PET-OMat-S (machine-learned potential) gives TiNbMoAl (F-43m) an isotropic shear modulus μ (Hill approximation) of 39.19 GPa, a modulus of elasticity (Hill average) of 108.7 GPa, a single-crystal elastic constant C11 of 189.9 GPa, a single-crystal elastic constant C12 of 145.3 GPa, a single-crystal elastic constant C44 of 57.15 GPa and a Poisson's ratio (Hill) of 0.387.
r2SCAN gives Pb3HfTi2O9 (Cmmm) an atomic volume of 12.9 Å3/atom.
PBEsol predicts that Au3Sb (Pmm2) has a bulk modulus B of 117 GPa.
PET-OMAD-S+D3(BJ) (machine-learned potential) predicts that W2Mo2S7Te (P3m1) has an atomic volume of 17.2 Å3/atom.
PBEsol gives Ni2SnBi (P-6m2) (on the lattice of Cu2SnBi) (remark: doubtful) a Fermi-surface average of vF of 5.903 10⁵ m/s.
PBE+U predicts that Y2MnVO6 (P21/c) has a magnetization M of 0.60 μB/atom.
LDA predicts that YPtSb (F-43m) has an atomic volume of 22.9 Å3/atom. In experiments on it, the volume is 23.05 Å³/atom (diffraction).
PBEsol predicts that ordered LiTa0.5Nb0.5O3 (I4mm) (+1.5% biaxial strain in the (001) plane) has an elastic strain energy of 5.020 meV atom⁻¹ and an average in-plane stress (tensile positive) of 4.382 GPa.
PBE predicts that ordered Sr0.5Ca0.5SnO3 (Fm-3m) has an effective mass of electrons of 0.19 m_e.
PBEsol predicts that bismuth oxybromide (BiOBr) (Pnma) has an atomic volume of 21.4 Å3/atom. Measurements on BiOBr (P4/nmm) find a volume of 20.64 Å³/atom (diffraction).
GW (G₀W₀@PBE) gives Si3C5 (P-43m) a theoretical Eg (direct) of 2.220 eV.
PBEsol gives PtAgCu2 (P2) a density of states within about 0.2 eV of the Fermi energy of 0.380 states/eV per atom.